DFT results

Compound & Space group & System & Method & Remark & Result & expt. \\
\hline
CaNi$_4$PbSi$_2$ & P$\bar{6}$m2, no. 187 & - & SevenNet-0 (machine-learned potential) & - & compression modulus 78 GPa & - \\
LiAlS$_2$ & R3m, no. 160 & - & PBE+D3(BJ) & - & G$_{Hill}$ 20.63 GPa; VRH-averaged elastic modulus E 54.13 GPa; c$_{11}$ 97.25 GPa; c$_{12}$ 40.61 GPa; c$_{13}$ 23.89 GPa & - \\
MnPS$_3$ & C2/m, no. 12 & - & rev-vdW-DF2 & - & highest spin magnetic moment among all atomic sites 4.156 μ_B & ordered moment = 4.43 μB (monoclinic layered, antiferromagnetic, for Mn, neutron powder diffraction) \\
AgAl & P-6m2 & - & r²SCAN+D3(BJ) & - & calculated band gap 0.00 eV & - \\
Ta$_2$TiMoC$_2$ & P3m1, no. 156 & - & DFT-PBEsol & - & E$_{form}$ -0.56 eV atom⁻¹ & - \\
GaB$_3$N$_3$P & P3m1, no. 156 & - & GFN1-xTB (tight binding) & - & volume 11.8 Å³/atom & - \\
alpha-Ti & - & - & DFT-PBEsol & without LO-TO splitting & highest phonon wavenumber at q = 0 (without LO–TO splitting) 192 cm⁻¹ & - \\
TaNb$_3$As$_2$P$_2$ & Pmm2, no. 25 & -3.6% isotropic strain within the (001) plane & DFT-r2SCAN & doubtful & density of states within about 0.2 eV of the Fermi energy 0.132 states/eV per atom & - \\